Calculated properties

Task: estimate the r2SCAN meta-GGA result for La3Th4N7 (lanthanum thorium nitride) [R3].
Answer: width of the transparency window above the lowest plasmon 0.33 eV, bandwidth of hyperbolic dispersion 0.00 eV, chroma C* 30, color coordinate L* 35, a* 22 and b* color value (+ yellow, − blue) -20

Q: What does r2SCAN meta-GGA give for Gd2O3 [C2/m] (remark: without LO-TO splitting)?
A: The highest optical phonon frequency at Γ is 605 cm⁻¹.
In the lab, Gd2O3 (Ia-3) shows a highest zone-centre phonon of 569 cm⁻¹ (powder, Raman).

Q: What does r2SCAN meta-GGA give for Rb6BaSnNb6O21 [R3]?
A: The optical permittivity ε_opt is 4.88, the lowest zone-center optical phonon frequency is 106 cm⁻¹, the highest optical phonon frequency for q → 0 including the nonanalytic term is 831 cm⁻¹ and the average frequency of the IR-active modes is 205 cm⁻¹.

Q: What does r2SCAN, from the Fermi surface give for NaBa3Hf2Nb2O12 [P-4m2]?
A: The mean plasma frequency is 2.50 eV.

Task: estimate the r2SCAN+rVV10 result for NaMoSbO4F2 [P-42_1m].
Answer: ΔE_f -2.25 eV/atom

Task: estimate the DD-RSH-CAM with spin-orbit coupling result for 2H-MoS2 [P63/mmc].
Answer: computed DD-RSH-CAM minimum direct gap minus fundamental gap 0.55 eV

Q: What does r2SCAN meta-GGA give for MgPd2Tl intermetallic [Fm-3m]?
A: The total magnetic moment per atom is 0.00 μ_B/atom.

Task: estimate the r2SCAN meta-GGA result for CaBi2O6 [P42/mnm] (temperature: 300, grain: 50) (remark: without scattering by electrons).
Answer: largest principal value of the r2SCAN BTE lattice thermal conductivity tensor at 300 K 8.76 W/m-K, direction-averaged phonon thermal conductivity of the isotopically pure crystal at 300 K from the Boltzmann transport equation with r2SCAN 8.59 W/m-K, κ_lat along the a axis at 300 K from the phonon Boltzmann equation in r2SCAN 8.76 W/m-K, κ_ph(300 K) parallel to b from the Peierls–Boltzmann equation at the r²SCAN level 8.76 W/m-K and κ_L along c at 300 K (r2SCAN-BTE) 8.20 W/m-K

Q: What does HSE06 hybrid DFT give for BaLu2O4 (barium lutetium oxide) [Cmcm]?
A: The lattice thermal conductivity along the most conductive direction at 300 K from the Boltzmann transport equation with HSE06 is 9.27 W/m-K.

Task: estimate the a device simulation on DFT inputs result for ZnBeO2 [P41212] (wavelength: 193, thickness: 1200, diameter: 40, bias: 3, gap: HSE06, bands: semilocal, electron mobility: 186) (remark: with an input set by hand).
Answer: electron drift mobility in the photodiode 186.0 cm² V⁻¹ s⁻¹

Task: estimate the r2SCAN meta-GGA result for K2LiVO4 (potassium lithium vanadium oxide) [Pbca].
Answer: total magnetic moment per atom 0.00 μ_B/atom

Q: What does r2SCAN meta-GGA give for SrSnBi2 intermetallic [P4/mmm]?
A: The shear modulus G is 10 GPa and the Young modulus is 28 GPa.

Task: estimate the r2SCANh result for PbSc2O4 (lead scandium oxide) [Pnma].
Answer: total magnetic moment per atom 0.00 μ_B/atom

Q: What does r2SCAN meta-GGA give for LiVO3 (lithium vanadium oxide) [P2_1/c]?
A: The static dielectric constant is 10.2.
When LiVO3 (C2/c) is measured, the static permittivity is 20 (single crystal, along c).

Task: estimate the r2SCAN meta-GGA result for the (010) surface of ordered Zr0.25Ti0.75 [Pmmn].
Answer: surface energy 2.00 J/m2

Q: What does r2SCAN meta-GGA give for PtAu2Al6 intermetallic [P-3m1]?
A: The average volume per atom is 17.8 Å³ per atom.